DFT results

compound  space group  case  functional  remark  result  experiment
ordered Cd0.5Zn0.5O  P2  Ga_Cd defect (site 2 of 2), 1-in-6 replacement  HSE06  -  computed widest gap near the Fermi level 1.232 eV; computed gap between filled and empty levels 0.000 eV  -
Sr2Ag2ZrS5 (strontium silver zirconium sulfide)  C2/m  -  GW (G₀W₀@r2SCAN)  -  computed widest gap near the Fermi level 1.227 eV; computed gap between filled and empty levels 1.227 eV  -
CuHg2AlSe4 (copper mercury aluminum selenide)  I-4  Pb_Al defect, 1-in-4 replacement  HSE06  -  computed widest gap near the Fermi level 0.287 eV; computed gap between filled and empty levels 0.000 eV  -
In2SiO5  P-1  Ga_In defect (site 4 of 4), 1-in-8 replacement  r²SCAN  -  computed widest gap near the Fermi level 3.162 eV; computed gap between filled and empty levels 3.162 eV  -
Mg3CdTe4  P-4m2  Sb substituting for Te (next to 2 Cd and 2 Mg), 1 in 16  HSE06  doubtful  computed widest gap near the Fermi level 1.742 eV; net spin moment of the cell 1 μB; largest spin moment on one atom 0.410 μB  Mg3CdTe4 (alloy, F-43m): band gap = 2.8 eV (film)
Hg6S2Se3Te  P-4m2  V_S^× defect, 24-atom host supercell  r²SCAN  -  computed widest gap near the Fermi level 0.535 eV; computed gap between filled and empty levels 0.535 eV  -
Zr3GeO8  I-42m  -  LDA  -  computed widest gap near the Fermi level 4.029 eV; computed gap between filled and empty levels 4.029 eV  -
Cd3ZnSSe3  Amm2  neutral Se vacancy (next to 2 Cd and 2 Zn), 32-atom cell  RS-DDH  -  computed widest gap near the Fermi level 1.856 eV; computed gap between filled and empty levels 1.856 eV  -
lithium indium pyrophosphate  P21  Sn_In defect, 1-in-4 replacement  B1WC  -  computed widest gap near the Fermi level 2.890 eV; computed gap between filled and empty levels 1.438 eV; net spin moment of the cell 1 μB; largest spin moment on one atom 0.442 μB  -
SrSb2Se4  Fdd2  I_Se defect (4-fold site), 1-in-16 replacement  HSE06  -  computed widest gap near the Fermi level 1.280 eV; computed gap between filled and empty levels 0.000 eV  -
AgInHfS4 (silver indium hafnium sulfide)  Imma  Ag_Hf^× defect, 56-atom host supercell  MS-B86bl  -  computed widest gap near the Fermi level 0.639 eV; computed gap between filled and empty levels 0.115 eV  -
HfZrPtS6 (hafnium zirconium platinum sulfide)  P3m1  -  HSE06+D3(BJ)  -  computed widest gap near the Fermi level 1.254 eV; computed gap between filled and empty levels 1.254 eV  -
Ge3SSeTe  P1  Te_Se^× defect (3-fold site), 36-atom host supercell  LC-ωPBE  -  computed widest gap near the Fermi level 3.997 eV; computed gap between filled and empty levels 3.997 eV  -
ordered Mg0.125Cd0.875O  P3m1  Cu_Cd defect (site 2 of 3), 1-in-21 replacement  HSE12s  doubtful: the step to a band edge, which was taken from another method's bands, may not hold here  computed widest gap near the Fermi level 1.645 eV; computed gap between filled and empty levels 1.645 eV  -
Pb7Bi4Se13 (lead bismuth selenide)  P-1  -  AM05  -  computed widest gap near the Fermi level 0.646 eV; computed gap between filled and empty levels 0.646 eV  Pb7Bi4Se13 (monoclinic, C2/m): band gap = 0.29 eV
NaHCN2  Pbcm  P_N defect (4-fold site), 6.25% P substitution  B3PW91  -  computed widest gap near the Fermi level 4.658 eV; computed gap between filled and empty levels 4.658 eV  -